1. LaNbSe6, sheet: DFT-LDA electronic density of states near the Fermi level (within about 0.2 eV) 0.310 states/eV per atom
2. Zn₃InGaO₆ in R3m, -3% axial strain in the [0001] direction: PET-MAD-S 1.6 (machine-learned potential) mean atomic volume 11.6 A^3/atom
3. NiCo₂Ge₂ in P3m1: DFT-LDA electronic density of states near the Fermi level (within about 0.2 eV) 0.820 states/eV per atom
4. cubic perovskite BaZrO₃, at the lattice parameters of SrZrO₃: HSE06@PBE calculated band-gap energy 5.14 eV [experimental value: unstrained BaZrO3 (Pm-3m): band gap = 4.97 eV (powder, 295 K, diffuse reflectance)]
5. GaB₂N₃ in R32: r2SCAN+D3(BJ) (remark: doubtful) hole conductivity effective mass (directional harmonic mean) 0.849 m₀
6. Y₃LuO₆ in R3, +3.6% (0001) biaxial strain: DFT (PBE) half-trace of the in-plane stress tensor (compression negative) 10.17 GPa
7. ordered W₀.₅Mo₀.₅Se₀.₇₅Te₁.₂₅ in P3m1, applied [11̄00]–[0001] shear of +2.25%: rev-vdW-DF2 hole conductivity effective mass (directional harmonic mean) 1.819 m₀, elastic strain energy 0.719 meV per atom, stress in shear 0.435 GPa
8. Ti₆VSiC₄ in P6̄m2: DFT-LDA net magnetic moment μ 0.05 μB/atom